K1 La1 O6 Ti2 (space group Amm2), Bi on the La site, 1 in 4; PBEsol (remark: doubtful: the cells may differ in a second way, such as a distortion that only some of them made, so their differences needn't come from the stated change); unit-cell parameter a: 7.778 Å; unit-cell edge length b: 5.516 Å; c: 5.547 Å; average nearest-neighbor distance at the 12-coordinate dopant site: 2.732 Å; volume change per atom: 1.079 %
(110)-oriented Mg1 S2 Sn1 surface (space group P4/mmm), 8.4 Å film; LDA (remark: doubtful); near-Fermi-level density of states (DOS, window half-width ≈ 0.2 eV): 0.049 states/eV per atom
(0001)-oriented hexagonal Na3Bi surface (space group P63/mmc), 9.6 Å film; WC (remark: doubtful: it includes the strain energy of another functional's geometry); E_surf: 0.26 J/m2
CoNiSi2 (space group Pmn21), Zn substituting for Ni, 12.5% Zn; LDA; near-Fermi-level density of states (DOS, window half-width ≈ 0.4 eV): 0.325 states/eV per atom
Mo1 Rb4 Se4 (space group P-43m); PBE; orientationally averaged effective hole mass (harmonic average): 2.132 m_0; largest atomic spin magnetic moment: 1.449 μB
SnSSe (space group Imma), neutral Se-on-S antisite, 24-atom cell, from the pure elements; PBE+D3(BJ); formation energy: 0.26 eV
(11-20)-oriented C3 In3 Sc1 surface (space group P-6m2), 9.5 Å film; PBEsol; near-Fermi-level density of states (DOS, window half-width ≈ 0.2 eV): 0.368 states/eV per atom
Cd1 Cl2 (space group R-3m); LDA; V/N: 23.1 Å³ per atom; vs measured: volume 24.94 Å³/atom (diffraction)
(11-20)-oriented K4 Se1 Te1 surface (space group R-3m), 5.6 Å film; HSE06@PBE; electron affinity (EA): 1.59 eV
Li2AgIn (space group F-43m), neutral Ag vacancy, 32-atom cell; BLYP; near-Fermi-level density of states (DOS, window half-width ≈ 0.4 eV): 0.342 states/eV per atom
zinc-blende GaBi (space group F-43m); PBE+D3(BJ); near-Fermi-level density of states (DOS, window half-width ≈ 0.2 eV): 0.116 states/eV per atom
(100)-oriented tetragonal rutile VO2 surface, 11.3 Å film; PBE; magnetic moment: 0.33 μ_B/atom
Cl6 Cr1 Ti1 (space group C2), two-dimensional crystal, 2 layers; LDA; magnetic moment: 0.50 μ_B/atom
Al, (111) film, about 12 Å thick; PBE; vacuum work function: 4.10 eV
In1 Li1 (space group Pm-3m), neutral In-on-Li antisite defect, 32-atom cell, In-rich; SevenNet-l3i5 (machine-learned potential); formation energy: 0.34 eV
Mo3 Re1 S7 Te1 (space group P3m1); r2SCAN+rVV10; near-Fermi-level density of states (DOS, window half-width ≈ 0.4 eV): 0.174 states/eV per atom